Computed values

NbV₂IrO₈ (Cmmm) / SevenNet-0 (machine-learned potential) (remark: without LO-TO splitting) / highest-frequency Γ mode without LO–TO splitting: 665 1/cm
ordered CdSe₀.₂Te₀.₈ (I4/mmm) / PBEsol / bulk modulus B_0: 58 GPa
Ni₂PtGeSi₂ (Pmm2), at 4 GPa / PBEsol / lattice constant a: 3.243 angstrom / lattice constant b: 3.244 angstrom / lattice parameter c: 14.42 angstrom / D_calc: 9.658 g/cm^3 / average nearest-neighbor distance ⟨d_NN⟩: 2.307 angstrom
Re2O4Cl5 (P1), +0.75% biaxial strain in the (001) plane / r2SCAN+rVV10 / largest local spin magnetic moment μ_spin: 0.782 Bohr magnetons / strain energy: -0.004 meV/atom / average in-plane normal stress (+ tensile, − compressive): 0.151 GPa
InSc4N5 (I4/m) / PBEsol / total (electronic + ionic) dielectric constant: 42.9
ordered ScTe₀.₅Se₀.₅ (P3m1), -0.8% biaxial strain in the (0001) plane / PBE+D3(BJ) / ε_⊥ (normal to the (0001) plane): 0.657 %
PtMoS₄ (C2/m) / rVV10 / average volume per atom: 19.4 Å^3/atom
Al₅Cu (P-3m1), -3% uniaxial strain along [0001] / MACE-MPA-0 (machine-learned potential) / average volume per atom: 15.4 Å^3/atom
NbHfO₄ (P-4m2) / AM05 / N(E) within ~0.2 eV of E_F: 0.650 states/eV per atom
MoP (P-6m2), +2.25% shear strain between [1-100] and [11-20] / PBE (remark: without LO-TO splitting) / highest-frequency Γ mode without LO–TO splitting: 400 1/cm [measured: unstrained MoP (P-6m2): highest zone-centre phonon = 409 cm⁻¹ (single crystal, Raman at room temperature)]
TaNbCN (Pmm2), on the lattice of TaWCN / PBEsol / computed band gap: 0.00 eV
BaTiO3 (Amm2) / r2SCAN / enthalpy of formation: -3.46 eV per atom [measured: BaTiO3 (P4mm): formation enthalpy = -1659.8 kJ/mol (298 K)]
SnSi₄C₃Ge₂ (R3m), at 4 GPa / LDA / average volume per atom: 14.5 Å^3/atom
ordered Mg₀.₇₅Zn₀.₂₅Se (P-6m2) / PBEsol / frequency of the lowest Γ-point optical mode (negative values denote imaginary frequencies): -45.51 1/cm
GeSi₂C₂Sn (Cm), +1.5% uniaxial strain along [010] / r2SCAN / average volume per atom: 15.3 Å^3/atom
Ga₆InSb₇ (R3m), +1% uniaxial strain along [11-20] / PBE / lattice constant a: 4.442 angstrom / lattice parameter c: 75.92 angstrom / D_calc: 5.287 g/cm^3 / average nearest-neighbor distance ⟨d_NN⟩: 2.702 angstrom / distance from gallium to the closest atom in its first coordination shell: 2.687 angstrom / maximum first-shell bond length around gallium: 2.718 angstrom
Li2MgC2O6 (R-3) / PBEsol / D_calc: 2.627 g/cm^3 / average nearest-neighbor distance ⟨d_NN⟩: 1.488 angstrom / lattice constant a: 4.697 angstrom / lattice parameter c: 15.71 angstrom / average distance from the Li site to its 6 nearest neighbors: 2.243 angstrom
CsRbAgAsCl6 (F-43m), on the lattice of CsRbAgSbCl6 / LDA / direction-averaged hole mass m_h (harmonic mean): 0.458 m0
ZrSiC₂ (P6₃mc) / r2SCAN / direction-averaged hole mass m_h (harmonic mean): 0.292 m0
MnLi₂F₆ (P-3m1), +2% biaxial strain in the (0001) plane / PBEsol / average volume per atom: 10.4 Å^3/atom [measured: unstrained MnLi2F6 (P-3m1): volume = 10.44 Å³/atom (diffraction)]
ordered Ga₀.₅Al₀.₅N (P3m1) / PBE (remark: without LO-TO splitting) / highest-frequency Γ mode without LO–TO splitting: 752 1/cm
ordered Ge₀.₇₅Si₁.₂₅C (Pm), +1.6% biaxial strain in the (100) plane, other dimensions held / PBE (remark: doubtful) / strain energy: 5.154 meV/atom
HfZn₂GeO₆ (R3) / PBE / stiffness matrix element C13: 115.2 GPa / stiffness matrix element C33: 260.1 GPa / stiffness matrix element C44: 86.71 GPa / ν_H: 0.291 / polycrystalline longitudinal elastic wave velocity v_l: 6.478 km/s / isotropic aggregate V_S: 3.518 km/s
MoOS (P4/nmm), on the lattice of ZrOS / LDA / N(E) within ~0.2 eV of E_F: 1.161 states/eV per atom
InCuNF (P3m1) / WC / frequency of the lowest Γ-point optical mode (negative values denote imaginary frequencies): -48.80 1/cm
ordered NbAs₀.₅P₀.₅ (Imm2), +0.5% biaxial strain in the (001) plane / PBE / average volume per atom: 16.9 Å^3/atom
Ga₂InPAs₂ (P3m1), +3% uniaxial strain along [11-20] / PET-OMat-S (machine-learned potential) (remark: without LO-TO splitting) / highest-frequency Γ mode without LO–TO splitting: 310 1/cm
ZnGePAs (I2₁2₁2₁) / PBE / maximum first-shell bond length around germanium: 2.459 angstrom
HgPbSSe (P-6m2) / WC / N(E) within ~0.2 eV of E_F: 0.199 states/eV per atom
Pt₉Re (P-6m2) / LDA / computed band gap: 0.00 eV
RuBiO₃ (R3c), +1.2% uniaxial strain along [0001] / PBEsol / average volume per atom: 11.9 Å^3/atom
TaSiC2 (R3m) / PET-MAD-S 1.6 (machine-learned potential) / stiffness matrix element C44: 77.54 GPa / ν_H: 0.282 / polycrystalline longitudinal elastic wave velocity v_l: 6.618 km/s / isotropic aggregate V_S: 3.647 km/s / Debye temperature (elastic): 525.5 K